Computed values

As measured, CdGeAs2 (I-42d) has a band gap of 0.57 eV. chalcopyrite CdGeAs2 was studied in hybrid DFT (HSE06), where its calculated bandgap energy equals 0.45 eV.
La2CaTe3 in P-3m1 was studied in r2SCAN+SOC, where its calculated bandgap energy equals 0.00 eV.
Within hybrid DFT (HSE06), Zn6Ta2Sc in P6/mmm is found to have a calculated bandgap energy of 0.00 eV.
Within DFT (r2SCAN), Ba3P2O2Se6 in P-3m1 ((0001) in-plane biaxial strain of +1.5%, no out-of-plane cell relaxation) is found to have a calculated bandgap energy of 1.49 eV.
ordered Hf0.5Zr0.5STe in Cm was studied in HISS, where its calculated bandgap energy equals 0.55 eV.
Within HSE12, ordered Sc0.75In0.25N in Pmmm ((010) in-plane biaxial strain of +2.4%, no out-of-plane cell relaxation) is found to have a calculated bandgap energy of 2.13 eV.
ordered SbSe0.5S1.5 in Cm was studied in HSE06+D3(BJ), where its calculated bandgap energy equals 1.66 eV.
Within MS-PBEl, Al5Ag3 in P2/m is found to have a calculated bandgap energy of 0.00 eV.
CdMg4O5 in I-4m2 was studied in DFT (PBEsol), where its calculated bandgap energy equals 1.80 eV.
Within r2SCAN0, YO2 in Amm2 is found to have a calculated bandgap energy of 5.54 eV.
Ga2Al2BP5 in R3m (+1.5% biaxial strain in the (10-10) plane, other dimensions held) was studied in HSEsol, where its calculated bandgap energy equals 1.51 eV.
Ta2AuAl in P4/mmm was studied in DFT (r2SCAN), where its calculated bandgap energy equals 0.00 eV.
PdPtHfAl in F-43m was studied in hybrid DFT (HSE06), where its calculated bandgap energy equals 0.00 eV.
Within DFT (r2SCAN), IrBaNaH6 in F-43m is found to have a calculated bandgap energy of 3.57 eV.
BiTlSe2 in R3m was studied in DFT (r2SCAN), where its calculated bandgap energy equals 0.65 eV.
Nb4TeSe in Imma was studied in HISS, where its calculated bandgap energy equals 0.00 eV.